Calculated properties

Calculations on a neutral S vacancy in orthorhombic PdSSe [Pca21] (24-atom supercell, referenced to the pure elements) with DFT (PBE) (remark: doubtful: it includes the strain energy of another functional's geometry) yield a formation energy E_f of 1.46 eV.
With DFT (PBEsol), we obtain for a (110)-oriented surface of orthorhombic tantalum oxide Ta2O5 [Cmmm] (3.7 Å thin film) an ionization potential of 6.80 eV.
Measurements on Ru (P63/mmc) find a volume of 13.57 Å³/atom (diffraction). With DFT (PBEsol), we obtain for face-centered cubic Ru a volume per atom of 13.4 Å^3/atom.
Calculations on a Pb-for-Na substitution in cubic intermetallic NaCu2 [Fd-3m] (substitution level 1/8) with PBEsol+SOC yield a density of states within about 0.4 eV of the Fermi energy of 0.313 states/eV per atom.
With rev-vdW-DF2, we obtain for a 2D form of rhombohedral Cl3Cr (2-layer slab) (remark: doubtful) a conduction-band effective mass of 4.98 mₑ.
Calculations on rhombohedral AlGaInO6Sc [R3] with r2SCAN meta-GGA yield a theoretical band-gap energy of 3.67 eV.
Calculations on a neutral In-on-Ga antisite in orthorhombic indium gallium aluminum phosphide In2GaAlP4 [Pmm2] (32-atom supercell, referenced to the pure elements) with PBE+D3 (remark: doubtful: it includes the strain energy of another functional's geometry) yield a formation energy E_f of 0.30 eV.
Experiment gives Al2O4Zn (Fd-3m) a volume of 9.44 Å³/atom (diffraction). Calculations on Al2O4Zn spinel [Fd-3m] with MACE-MPA-0 (machine-learned potential) yield a volume per atom of 9.8 Å^3/atom.